Formula	Space group	System	Theory	Volume [Å^3/atom]	experiment
PbTi2SnO6	R3m	-	r²SCAN	12.6	-
B4PAsSb2	Pmm2	at a pressure of 4 GPa	LDA	14.3	-
BaIrGa2	R-3m	-	r²SCAN	23.7	-
Ir2NiAgAl4	Cmmm	-	MACE-MPA-0 (machine-learned potential)	13.9	-
Ca3SiO	Imma	-	BEEF-vdW	21.3	Ca3SiO (Pnma): volume 20.98 Å³/atom (diffraction)
Sb2AsBi9	P1	-	rev-vdW-DF2	34.0	-
AgReO4	I41/a	-	PBEsol	13.5	volume 14.18 Å³/atom (297 K, diffraction)
Ba2ZrTiSe6	Fm-3m	-	MACE-MPA-0 (machine-learned potential)	27.6	-
Hf2Ni	I4/mcm	-	LDA	16.6	volume 17.95 Å³/atom (diffraction)
Zr2V2CN3	Pm	-	PBEsol	10.3	-
BaPbCdO2Br2	Cm	-	SevenNet-l3i5 (machine-learned potential)	26.1	-
Ga2TeSe	Pm	-	rVV10	28.7	-
YBO3	P21/m	-	LDA	10.6	YBO3 (Cmcm): volume 10.89 Å³/atom (diffraction)
Sr3Ag2Cd2P4	P-3m1	-	HSE06	23.7	-
LaPtSn	P-6m2	-	HSE06	24.8	LaPtSn (Pnma): volume 23.63 Å³/atom (diffraction)
MgZnSe2	R-3m	-1.2% biaxial strain in the (10-10) plane	r²SCAN	19.3	-
Rb4MgP2	R-3m	-	r2SCAN+SOC	41.2	-
Ni5SiAs	P4/mmm	-1% uniaxial strain along [001]	SCAN+rVV10	11.3	-
GeC (germanium carbide)	P-6m2	-	CHGNet 0.3.0 (machine-learned potential)	12.6	-
MgNbNi2	P4/mmm	-	r2SCAN-L	14.0	-
CuAuSn8	C222	-	r²SCAN	24.7	-
YZnSn2	P4/nmm	under biaxial strain of +0.5% in the (001) plane	PBEsol	22.5	-
ordered GaAs0.8Sb0.2	R3m	-	PBEsol	23.8	-
BiSb3STe5	Pm	-	SevenNet-0+D3(BJ) (machine-learned potential)	30.6	-
AuGeSb	P213	-	HSE06	22.0	-
ordered Mg0.4Cd0.6Se	R-3m	-	PBEsol	21.5	-
POF	P21	-	rVV10	15.9	-
Zr2VC2N	P-3m1	-	MS2	11.3	-
Tl2TeCl2Br4	I4/m	-	vdW-DF-C09	30.4	-
Al3N2As	P3m1	-	PET-OMAD-S (machine-learned potential)	13.8	-
TiPtAl	P63/mmc	-	PET-MAD-S 1.6 (machine-learned potential)	15.2	-
Ti2V3Fe	R-3m	-	HSE06	13.8	-